| Crystal | Space group | System | Functional | Remark | Result | measured |
|---|---|---|---|---|---|---|
| Ca2Pb3SnSb2 (calcium lead tin antimonide) | P-4m2 | - | PBE | - | density of states within about 0.2 eV of the Fermi energy 0.567 states/eV per atom | - |
| ordered CdSe0.25Te0.75 | Cm | - | HSE06@PBE | - | calculated E_gap 1.1 eV | - |
| Sr2RuSnO6 (strontium ruthenium tin oxide) | I4/m | +0.8% uniaxial deformation along [001] | PBE | - | mean transverse strain ε_trans -0.270 % | - |
| RuNiSi2 (ruthenium nickel silicide) | P2_1 | (001) plane strained biaxially by +2% | LDA | - | calculated E_gap 0.0 eV | - |
| CdZn3S3Se | P3m1 | (0001) plane strained biaxially by +1.5% | vdW-DF | - | volume 25 A^3/atom | - |
| NbSi5C3Ge3 | P3m1 | - | GFN1-xTB (tight binding) | - | volume 17 A^3/atom | - |
| cubic AgNbO3 | - | - | AM05 | - | hole conductivity effective mass (directional harmonic mean) 1.536 m_0 | - |
| MgH2 | Pnma | - | PBEsol | - | calculated lowest direct bandgap 3.202 eV | - |
| Li2BiAsF12 | P-1 | - | PBE | - | cell length a 5.351 Å; unit cell dimension b 5.526 Å; unit cell dimension c 9.272 Å; mass density 3.830 g cm⁻³; ⟨d_NN⟩ 1.912 Å | - |
| PdPtAu2 | P-6m2 | - | PBE | - | volume 17 A^3/atom | - |
| PbFe2ZrO6 (lead iron zirconium oxide) | R3 | - | PBE | doubtful | effective mass of electrons 7.73 m_0 | - |
| Cs3BrI2 | I4/mmm | (001) plane strained biaxially by -2.25% | PBEsol | - | E_strained − E_unstrained 5.357 meV per atom; mean in-plane normal stress in the tension-positive convention -0.753 GPa | - |
| GaAl2PAs2 | P3m1 | (0001) plane strained biaxially by +1% | GFN1-xTB (tight binding) | - | E_strained − E_unstrained 1.846 meV per atom; mean in-plane normal stress in the tension-positive convention 1.303 GPa | - |
| Hg2PBr | P3m1 | lattice parameters set to Hg2AsBr values | PBE | - | density of states within about 0.2 eV of the Fermi energy 0.302 states/eV per atom; average electron speed at the Fermi level 5.709 10⁵ m/s | - |
| CdMnO2 | R-3m | - | revPBE | not the ground state | average electron speed at the Fermi level 2.323 10⁵ m/s; maximum atom-resolved spin moment 4.372 Bohr magnetons | - |
| chalcopyrite CuGaSe2 | - | at 2 GPa | r2SCAN | - | lowest ω_opt(Γ) (< 0 if imaginary) 63.35 1/cm | - |
| wurtzite InAs | P63mc | - | GFN1-xTB (tight binding) | - | volume 28 A^3/atom | InAs (F-43m): volume = 27.79 Å³/atom (diffraction) |
| Pd2GaSb (palladium gallium antimonide) | Pmn2_1 | - | PET-MAD-S 1.6 (machine-learned potential) | - | volume 18 A^3/atom | - |
| Cs2TiF6 (cesium titanium fluoride) | P-3m1 | uniaxial [1-100] strain of +2.4%, laterally clamped | r2SCAN | - | ⟨d_NN⟩ 2.165 Å; shortest F–neighbor distance in the first coordination shell 1.885 Å; maximum first-shell F–neighbour separation r_max 1.887 Å | - |
| PtSe2 (platinum selenide) | - | isolated sheet, uniaxial ΔL/L_0 = +1% along the in-plane direction orthogonal to a shortest lattice vector | r2SCAN | without LO-TO splitting | highest optical phonon frequency at Γ 232 1/cm | - |
| ordered Sn0.0625Si0.4375Ge0.5 | P-4m2 | - | GFN1-xTB (tight binding) | doubtful: the gap is so narrow that the bands may be inverted | effective mass of electrons 0.36 m_0 | - |
| dhcp Pd | - | - | GFN1-xTB (tight binding) | - | volume 16 A^3/atom | Pd (Fm-3m): volume = 14.75 Å³/atom (diffraction) |
| matlockite-type LaOCl | - | - | r2SCAN | - | calculated E_gap 4.6 eV | - |
| Ga5AlP2As4 | R3 | at 2 GPa | PBE | - | hole conductivity effective mass (directional harmonic mean) 0.174 m_0 | - |
| Ni3Cu3Sb2 | P-4m2 | - | BLYP | - | density of states within about 0.2 eV of the Fermi energy 0.501 states/eV per atom | - |
| 2H-GaSb | - | lattice parameters set to AlSb values | PET-OMat-S (machine-learned potential) | - | elastic stiffness constant C44 23.70 GPa; Poisson's ratio from the Hill-averaged bulk and shear moduli 0.232; v_L (polycrystal) 3.849 km s⁻¹; polycrystalline transverse sound velocity 2.273 km s⁻¹; Debye temperature (elastic) 240.7 K | unstrained GaSb (F-43m): longitudinal speed of sound = 4.3 km/s, transverse speed of sound = 2.52 km/s, Debye temperature = 266 K; unstrained GaSb (sphalerite, F-43m): Poisson's ratio = 0.3 |
| Rb-Ag-In compound RbAg4In6 | P-6m2 | - | LDA (VWN) | - | density of states within about 0.4 eV of the Fermi energy 0.334 states/eV per atom | - |
| Mn-Fe-Ni compound Mn3Fe3Ni2 | P4mm | - | SevenNet-0 (machine-learned potential) | - | volume 11 A^3/atom | - |
| TaNb2VO10 (tantalum niobium vanadium oxide) | Amm2 | - | PET-OMat-S+D3(BJ) (machine-learned potential) | - | lowest ω_opt(Γ) (< 0 if imaginary) -63.44 1/cm | - |
| MgFePd | Imma | - | PBE | - | formation energy per atom -0.2 eV atom⁻¹ | - |
| ordered Ta0.5Nb0.5C | R-3m | uniaxial [0001] strain of +2.25%, laterally clamped | MACE-MPA-0 (machine-learned potential) | - | lowest ω_opt(Γ) (< 0 if imaginary) 78.82 1/cm | - |
| ordered Sn0.25Si0.75O2 | P3m1 | - | PBEsol | doubtful | hole conductivity effective mass (directional harmonic mean) 2.084 m_0 | - |